DFT results

At the DFT (LDA) level, ordered RbAlAs0.5P0.5 (P2/c, no. 13) (superlattice with 2/2 periodicity) shows a theoretical band gap of 0.5 eV.

At the r²SCAN+D3(BJ)-ATM level, ZrNb2Cd (P4_2/mmc, no. 131) shows a theoretical band gap of 0.0 eV.

At the DFT-HSE06 level, bcc Ag shows a theoretical band gap of 0.0 eV. When Ag (Fm-3m) is measured, the band gap is 0 eV (a metal, no gap).

At the HISS level, CsAlBiH (P3m1, no. 156) shows a theoretical band gap of 1.5 eV.

At the DFT-HSE06 level, Ag2InGaO4 (P2/m) (1 + 1 superlattice) shows a theoretical band gap of 1.7 eV.

According to HISS, Sc2NiRuGa2 (Pmma) (1 + 1 superlattice) has a theoretical band gap of 0.0 eV.

At the DFT-HSE06 level, WAs (Pnma, no. 62) shows a theoretical band gap of 0.0 eV.

According to r²SCAN+rVV10, ZrTiAl6 (I4mm) (1 + 1 superlattice) has a theoretical band gap of 0.0 eV.

At the DSH level, LiBSe2 (I-42d, no. 122) shows a theoretical band gap of 3.2 eV.

At the DFT-PBEsol level, TiIrRh (P2/c, no. 13) (superlattice with 2/2 periodicity) shows a theoretical band gap of 0.0 eV.

According to DFT-HSE06, ordered InAs0.5P0.5 (P4/mmm, no. 123) (superlattice with 3/3 periodicity) has a theoretical band gap of 0.0 eV.

According to DFT-HSE06, CrMoAs4 (P-6m2, no. 187) (superlattice with 1/1 periodicity) has a theoretical band gap of 0.0 eV.

At the DFT-HSE06 level, ordered Cd0.5Hg0.5S (P4/mmm, no. 123) (superlattice with 3/3 periodicity) shows a theoretical band gap of 0.0 eV.

At the HSEsol level, NaSrZnBi (F-43m) shows a theoretical band gap of 0.4 eV.

According to mBEEF, ordered Hg0.5Cd0.5S0.5Te0.5 (R3m, no. 160) has a theoretical band gap of 0.0 eV.

At the HISS level, HfTi2AlN (Cmcm, no. 63) shows a theoretical band gap of 0.0 eV.

According to vdW-DF2, ZrTaV4 (F-43m, no. 216) (superlattice with 1/1 periodicity) has a theoretical band gap of 0.0 eV.

According to r²SCAN+rVV10, a sheet of Ta2CSeTe has a theoretical band gap of 0.0 eV.

According to DFT-r2SCAN, FePtCo2Pd8 (Pm, no. 6) has a theoretical band gap of 0.0 eV.

At the MS-B86bl level, TiNb (P-3m1, no. 164) (superlattice with 2/2 periodicity) shows a theoretical band gap of 0.0 eV.

According to DFT-HSE06, Hf2ZrN (Cmmm, no. 65) has a theoretical band gap of 0.0 eV.

At the DFT-PBEsol level, RhSbS (P213) shows a theoretical band gap of 0.9 eV.

At the DFT-HSE06 level, RuGe (Pm-3m, no. 221) shows a theoretical band gap of 0.0 eV. When RuGe (B20 cubic, P213) is measured, the band gap is 0.15 eV (ceramic, electrical resistivity).

According to rVV10, a sheet of Mn2Ga2Se5 (remark: not the ground state) has a theoretical band gap of 0.0 eV.

At the OFR2 level, CaFe2Ni3 (P6/mmm) shows a theoretical band gap of 0.0 eV.

According to DFT-HSE06, InNbO4 (Cmcm) has a theoretical band gap of 4.9 eV.

According to HSEsol, YbNiPtAs2 (P4/mmm, no. 123) (superlattice with 2/2 periodicity) has a theoretical band gap of 0.0 eV.

At the DFT-r2SCAN level, Rb2CuAuC4 (P4/mmm) (1 + 1 superlattice) shows a theoretical band gap of 2.1 eV.

According to OFR2, RbScSeS (Pc, no. 7) (superlattice with 2/2 periodicity) has a theoretical band gap of 1.8 eV.

At the DFT-HSE06 level, KNaTe (P4/nmm, no. 129) shows a theoretical band gap of 2.8 eV.

At the r²SCAN0 level, SnMgSeTe (P6_3mc, no. 186) shows a theoretical band gap of 2.0 eV.

According to revTPSS, ZrCrV4C2 (Amm2, no. 38) (superlattice with 1/1 periodicity) has a theoretical band gap of 0.0 eV.